BEEF-vdW run on AuNaF6 (space group R-3) finished: average volume per atom = 14.5 Å³/atom
GGA-PBEsol run on InPd3Au2 (space group P-6m2) finished: average volume per atom = 16.6 Å³/atom
GGA-PBEsol run on ordered Cs0.4Na0.6H (space group C2/m) finished: average volume per atom = 19.9 Å³/atom
SOGGA run on AgIn2Sn2 (space group Fmm2) finished: average volume per atom = 23.3 Å³/atom
GGA-PBEsol run on ZrRb2ClI5 (space group I4mm) finished: average volume per atom = 40.0 Å³/atom
r2SCAN+rVV10 run on WSTe (space group R3m) finished: average volume per atom = 21.6 Å³/atom
GGA-PBEsol run on BiZnSrH (space group P3m1) finished: average volume per atom = 21.7 Å³/atom
GGA-PBEsol run on LiAlO2 (space group P3m1) finished: average volume per atom = 8.7 Å³/atom; vs expt.: LiAlO2 (P41212): volume = 10.43 Å³/atom (345 K, diffraction)
BLYP run on Ta2Co (space group I4/mcm) finished: average volume per atom = 16.1 Å³/atom; vs expt.: volume = 15.49 Å³/atom (diffraction)
BEEF-vdW run on GaSBr (space group Pmn21) finished: average volume per atom = 28.6 Å³/atom
GGA-PBEsol run on Li2CdSnBr6 (space group R3) finished: average volume per atom = 26.7 Å³/atom
optB88-vdW run on ordered Al1.25Ga0.75O3 (space group P1) finished: average volume per atom = 8.9 Å³/atom
HSE06 hybrid DFT run on SnCdPbS3 (space group P3m1), (0001) plane strained biaxially by +1.5% finished: average volume per atom = 24.1 Å³/atom
r2SCAN+rVV10 run on YLa3O6 (space group Cm) finished: average volume per atom = 15.5 Å³/atom
GGA-PBEsol run on InGaBAlP4 (space group Pm) finished: average volume per atom = 19.0 Å³/atom
OFR2 run on Zn2Si (space group Fm-3m) finished: average volume per atom = 16.4 Å³/atom
GGA-PBEsol run on HgKRbP (space group P63mc) finished: average volume per atom = 30.3 Å³/atom
HSE06 hybrid DFT run on NiCoSc4Mg4 (space group Cmmm) finished: average volume per atom = 20.6 Å³/atom
HSE06 hybrid DFT run on SnTi3O8 (space group Immm) finished: average volume per atom = 10.8 Å³/atom
GGA-PBEsol run on Sc2TeSe (space group P-6m2), +4.5% uniaxial strain along [0001] finished: average volume per atom = 22.2 Å³/atom
SevenNet-0 (machine-learned potential) run on Zr2N2Te (space group P63/mmc), at 5 GPa finished: average volume per atom = 16.3 Å³/atom
r2SCAN+D3(BJ) run on indium monotelluride (space group R3m), (0001) plane strained biaxially by -4.5% finished: average volume per atom = 33.9 Å³/atom; vs expt.: unstrained InTe (Fm-3m): volume = 29.22 Å³/atom (diffraction)
r2SCAN+D3(BJ) run on Bi2AsP5S12 (space group Pm) finished: average volume per atom = 22.0 Å³/atom
SOGGA11 run on CaScZn4 (space group Pmmm) finished: average volume per atom = 20.9 Å³/atom
r2SCAN meta-GGA run on InNi2Sc (space group Fm-3m) finished: average volume per atom = 15.0 Å³/atom
DFT-LDA run on InLu2La (space group P4/mmm) finished: average volume per atom = 26.3 Å³/atom
PET-OMat-S (machine-learned potential) run on Al5PBi2Sb2 (space group R3m), (0001) plane strained biaxially by -0.8% finished: average volume per atom = 29.1 Å³/atom
B3LYP run on RbVI3 (space group P63/mmc) (remark: not the ground state) finished: average volume per atom = 43.3 Å³/atom; vs expt.: RbVI3 (P63cm): volume = 37.76 Å³/atom (diffraction)
r2SCAN meta-GGA run on Cr2NbC2N (space group Amm2) finished: average volume per atom = 9.2 Å³/atom
TM run on SnHfPd6 (space group Fm-3m) finished: average volume per atom = 15.6 Å³/atom
HSE06 hybrid DFT run on ZnCu2Sc3 (space group P4/mmm), +0.5% strain applied along the [110] axis finished: average volume per atom = 18.0 Å³/atom
PET-MAD-S 1.6 (machine-learned potential) run on cesium dichlorobromide (space group R-3m) finished: average volume per atom = 33.6 Å³/atom